First-principles data

compound & space group & case & functional & remark & result & measured \\
\hline
Sc5TiN6 & C2/m & - & r2SCAN & - & shear modulus 178 GPa; Young's modulus 423 GPa & - \\
V2AlN & P63/mmc & ISPIN = 1 & r2SCAN+rVV10 & - & formation energy -0.92 eV/atom & - \\
Ti4VO8 & P1 & - & r2SCAN+U+rVV10 & - & formation energy -2.95 eV/atom & - \\
GeAs2Te4 & R-3m & - & r2SCAN+D4 & - & density 6.29 g/cm³ & density = 6.26 g/cm³ (trigonal, X-ray density) \\
Cu2GaTe3 & Imm2 & - & r2SCAN+rVV10 & - & shear modulus 21 GPa; Young's modulus 56 GPa & - \\
Li2CeCl6 & P-31m & - & r2SCAN+rVV10 & - & net magnetic moment 0.00 μB/atom & - \\
Sr3Cu4Ge4(011) surface & Immm & - & r2SCAN & - & surface energy 0.97 J/m2 & - \\
CaLaAlO4 & I4mm & (110) surface & band alignment in G0W0 (on r2SCAN's bands) & about 1.4 eV more on a face of like energy & margin for making hydrogen at pH 7 by G0W0 2.06 eV & - \\
RhSn2 & Cmce & - & r2SCAN & - & volume 20.5 Å³/atom & RhSn2 (I4/mcm): volume = 19.37 Å³/atom (diffraction) \\
Si6O11(C4H10N2)(OH)2 & C2/c & gap: HSE06, wavelength: 589, thickness: 500 & r2SCAN with independent particles and HSE06's gap, at long wavelengths & - & long-wave refractive index by independent particles 1.47; long-wave birefringence by independent particles 0.010 & - \\
CuGaGeS4 & I-4 & - & r2SCAN+rVV10 & - & volume 20.1 Å³/atom & - \\
MgZn2S3 & Cc & - & the study of doping limits (r2SCAN+rVV10, against HSE06's band edges) & - & p-type doping limit above the valence-band top -0.06 eV; n-type doping limit below the conduction-band bottom 0.24 eV & - \\
Ca23CuHf4O32 & Cm & - & r2SCAN0 & the magnetic order is undecided & largest atomic moment 0.76 μB; magnetisation 0.01 T & - \\
Ti5CN4 & R-3m & - & r2SCAN & - & elongation of the equilibrium shape 1; flatness of the equilibrium shape 1.001; share of the equilibrium shape on its main form of face 100 %; mean surface energy of the equilibrium shape 1.56 J/m²; formation energy of a 5 nm particle -1.626 eV per atom; sphericity of the equilibrium shape 0.81 & - \\
SrAuAs & P63/mmc & - & r2SCAN & - & shear modulus 36 GPa; Young's modulus 91 GPa & - \\
silver hexafluoroarsenate & R-3 & - & r2SCAN+rVV10 & - & net magnetic moment 0.00 μB/atom & - \\